Computed values

HSEsol gives AsI3 (R-3) a length of lattice vector a of 7.176 Å and a cell parameter along the c axis of 20.708 Å. Experimentally, it has a = 7.209, c = 21.436 Å (diffraction).
revPBE+D3 predicts that beta-K2SO4-type Tl2SeO4 (remark: D3 may have made this false) has a length of lattice vector a of 8.305 Å, a b of 6.251 Å and a cell parameter along the c axis of 11.319 Å. As measured, it has a = 7.927, b = 6.086, c = 10.934 Å (291 K, diffraction, on the paper's own axes).
OFR2 predicts that Mn3Sn (P63/mmc) has a length of lattice vector a of 5.392 Å and a cell parameter along the c axis of 4.279 Å. When it is measured, a = 5.676, c = 4.531 Å (Powder XRD of crushed crystals).
PBE gives PrNi (Cmcm) a length of lattice vector a of 3.880 Å, a b of 10.713 Å and a cell parameter along the c axis of 4.337 Å. When it is measured, a = 3.831, b = 10.543, c = 4.369 Å (diffraction, on the paper's own axes).
vdW-DF2 predicts that MnPSe3 (R-3, No. 148) has a length of lattice vector a of 6.604 Å and a cell parameter along the c axis of 20.805 Å. In experiments on it, a = 6.394, c = 20.019 Å (100 K).
MS2 predicts that villiaumite (NaF) has a length of lattice vector a of 4.603 Å. Experimentally, it has a = 4.64 Å (341 K, diffraction).
OFR2 gives Ti2GeC MAX phase (P6_3/mmc, No. 194) a length of lattice vector a of 3.076 Å and a cell parameter along the c axis of 12.837 Å. When it is measured, a = 3.07, c = 12.93 Å (MAX phase).
r2SCAN-L predicts that ZrSe3 (P2_1/m, No. 11) has a length of lattice vector a of 5.494 Å, a b of 3.776 Å, a cell parameter along the c axis of 9.729 Å and a lattice parameter β of 97.80 degrees. In the lab, it shows a = 5.411, b = 3.749, c = 9.44 Å (on the paper's own axes).